Simulation summary

Formula & Space group & Case & Method & Remark & Cell volume per atom [Å^3/atom] & experiment \\
\hline
AuSnBi & I4mm, tetragonal & - & r2SCAN+rVV10 & - & 24.8 & - \\
Al4Si2SeS & C2 & - & PET-OMAD-S (machine-learned potential) & - & 22.4 & - \\
Hg2Cd3S4Te & R3m & +1.5% biaxial strain in the (10-10) plane & DFT-r2SCAN & - & 27.8 & - \\
B4NP2As & Pmm2 & at 3 GPa & GFN1-xTB (tight binding) & doubtful: it relaxed to a cell whose proportions differ from the given one's by over 8% & 13.0 & - \\
GeS₂ & I4̄2d, tetragonal & - & DFT-PBEsol & - & 23.5 & volume 22.88 Å³/atom (diffraction) \\
ScBi & Pm3̄m, cubic & - & PET-OMat-S (machine-learned potential) & - & 26.0 & - \\
NbVRu₄Zn₂ & P4/mmm, tetragonal & under uniaxial strain of +1% in the [110] direction & DFT-r2SCAN & - & 14.0 & - \\
Al₂W₅ & R3̄m, rhombohedral & - & EAM (force field) & - & 16.5 & - \\
In5Ga3As8 & C2/m & - & DFT (LDA) & - & 21.0 & - \\
HfV₃Cd₂C₂ & P3m1, trigonal & - & DFT-r2SCAN & - & 14.3 & - \\
Co₆NiPd & Pm, monoclinic & ordered Pm structure with 56% unlike-atom pairs & SevenNet-0 (machine-learned potential) & - & 11.4 & - \\
Ga4B3As7 & R3m & - & PET-OMAD-S+D3(BJ) (machine-learned potential) & - & 18.1 & - \\